Calculations on Ni2PdGe (space group P4/mmm) with r2SCAN+rVV10 yield an average volume per atom of 12.2 Å³/atom. With TM, we obtain for K2ZnSe2 (space group Ibam) an average volume per atom of 28.5 Å³/atom. With r2SCAN+rVV10, we obtain for Sc4HfAg (space group P4/mmm, no. 123) an average volume per atom of 22.7 Å³/atom. Calculations on Cd2Sn2As2BiSb (space group C2) with SevenNet-l3i5+D3(BJ) (machine-learned potential) yield an average volume per atom of 31.5 Å³/atom. With LDA+U, we obtain for Mg2CdZnTe4 (space group P-4m2, no. 115) (+3% biaxial strain parallel to (110)) an average volume per atom of 31.6 Å³/atom. With DFT (r2SCAN), we obtain for AlRhF6 (space group R-3, no. 148) an average volume per atom of 11.1 Å³/atom. Calculations on Mo3SnS7Te (space group P3m1, no. 156) ([1-100] axis strained uniaxially by +1%) with rVV10 yield an average volume per atom of 20.7 Å³/atom. Calculations on bismuth oxyfluoride (space group P63mc, no. 186) with r2SCAN+D3(BJ)-ATM yield an average volume per atom of 13.9 Å³/atom. Measurements on BiOF (P4/nmm) find a volume of 14.57 Å³/atom (diffraction). Calculations on In3Al3NP5 (space group P3m1, no. 156) ([1-100] axis strained uniaxially by +1%) with hybrid DFT (HSE06) yield an average volume per atom of 21.4 Å³/atom. Calculations on WPt2Ni (space group Pmmm, no. 47) with EAM (force field) yield an average volume per atom of 14.6 Å³/atom. With DFT (r2SCAN), we obtain for AgCuCdSnSeS3 (space group P1, no. 1) (+1.5% biaxial strain parallel to (010)) an average volume per atom of 23.8 Å³/atom. With DFT (r2SCAN), we obtain for Ag2BC2 (space group I4/mmm, no. 139) an average volume per atom of 12.7 Å³/atom. Calculations on AlB3P2As2 (space group P3m1, no. 156) (-2% biaxial strain parallel to (0001)) with GFN1-xTB (tight binding) yield an average volume per atom of 14.0 Å³/atom. With SOGGA, we obtain for HfAgNiAl (space group P63mc, no. 186) an average volume per atom of 15.8 Å³/atom. Calculations on AgHg2InSe4 (space group I-42m) with DFT (LDA) yield an average volume per atom of 27.7 Å³/atom. Calculations on SrCAs2 (space group R-3m, no. 166) with DFT (PBEsol) yield an average volume per atom of 33.1 Å³/atom. Calculations on sulfuryl chloride (space group Fdd2, no. 43) with HSE06+D3 (remark: doubtful: it relaxed to a cell whose proportions differ from the given one's by over 8%) yield an average volume per atom of 22.3 Å³/atom. Calculations on copper(I) phosphide (space group P6322, no. 182) with vdW-DF-C09 yield an average volume per atom of 13.7 Å³/atom. In the lab, Cu3P (P63cm) shows a volume of 12.61 Å³/atom (diffraction). Calculations on Cd4S3Se (space group I4/mmm, no. 139) with PET-MAD-S 1.6 (machine-learned potential) yield an average volume per atom of 20.9 Å³/atom. Calculations on KNa2Sb (space group Fm-3m, no. 225) (+1.6% biaxial strain parallel to (001)) with DFT (PBEsol) yield an average volume per atom of 28.9 Å³/atom. With rVV10, we obtain for ScSbSe3 (space group P21/m, no. 11) an average volume per atom of 27.1 Å³/atom. With DFT (r2SCAN), we obtain for Sr2AuCu (space group Amm2) an average volume per atom of 28.8 Å³/atom. With DFT (PBEsol), we obtain for Zr5TaC2N4 (space group P-6m2, no. 187) an average volume per atom of 11.8 Å³/atom. With hybrid DFT (HSE06), we obtain for ScAgCd2 (space group Fm-3m, no. 225) an average volume per atom of 20.0 Å³/atom. Calculations on Ge3S2Se (space group Cmcm, no. 63) with r2SCAN+rVV10 yield an average volume per atom of 20.9 Å³/atom. Calculations on aluminum antimonide (space group P42/mnm, no. 136) with DFT (r2SCAN) yield an average volume per atom of 31.0 Å³/atom. Measurements on AlSb (F-43m) find a volume of 28.86 Å³/atom (diffraction). Calculations on Nb6C2ON3 (space group Cm, no. 8) with MACE-MPA-0 (machine-learned potential) (remark: doubtful: it relaxed to a cell whose proportions differ from the given one's by over 8%) yield an average volume per atom of 11.8 Å³/atom. Calculations on ScTi5Ru2Al4 (space group I4mm, no. 107) with DFT (PBEsol) yield an average volume per atom of 15.5 Å³/atom. Calculations on Ga3AlBP5 (space group Imm2) with PET-MAD-S 1.6 (machine-learned potential) yield an average volume per atom of 18.4 Å³/atom. With rVV10, we obtain for indium monosulfide (space group C2/m, no. 12) an average volume per atom of 27.5 Å³/atom. As measured, InS (Pnnm) has a volume of 23.29 Å³/atom (diffraction). Calculations on 21R-silicon carbide ([1-100] axis strained uniaxially by +2.4%) with PET-OMAD-S+D3(BJ) (machine-learned potential) yield an average volume per atom of 10.3 Å³/atom. Experimentally, unstrained SiC (P3m1) has a volume of 10.34 Å³/atom (diffraction). Calculations on Cs2PdS2 (space group Immm, no. 71) with SCAN yield an average volume per atom of 29.1 Å³/atom.